Computed values

With r2SCAN, we obtain for CuGeIn2O5 [P3m1, trigonal] an electronic density of states near the Fermi level (within about 0.2 eV) of 0.342 states/eV per atom. With HSE06, we obtain for ScIn2YN4 [Pmm2, orthorhombic] a D_calc of 5.504 g/cc, a mean distance to the closest neighbouring atom of 2.143 Å, a unit-cell parameter a of 3.583 Å, a lattice constant b of 7.189 Å, a lattice constant c of 4.914 Å and an average In-site bond length (4 nearest neighbors) of 2.180 Å. With SevenNet-0 (machine-learned potential), we obtain for LuNi4Cu3O12 [Im-3] a V/N of 9.7 Å^3/atom. With SevenNet-0 (machine-learned potential), we obtain for La2NAs [P4/nmm, tetragonal] (remark: without LO-TO splitting) a maximum zone-center phonon frequency (no LO-TO splitting) of 472 cm-1. Calculations on TiIrGe [P-6m2, hexagonal] with LAK (remark: doubtful: it includes the strain energy of another functional's geometry) yield a ΔH_f of -0.72 eV/atom. With LDA, we obtain for Ba6Mo2N6O [R-3] (remark: doubtful: it includes the strain energy of another functional's geometry) a ΔH_f of -1.26 eV/atom. With PBEsol, we obtain for VPt [P4/nmm, tetragonal] a V/N of 14.1 Å^3/atom. Measurements on VPt (P4/mmm) find a volume of 14.08 Å³/atom (diffraction). Calculations on Y6SiC2I6 [C2/m] with rev-vdW-DF2 yield a calculated min. direct gap of 0.537 eV.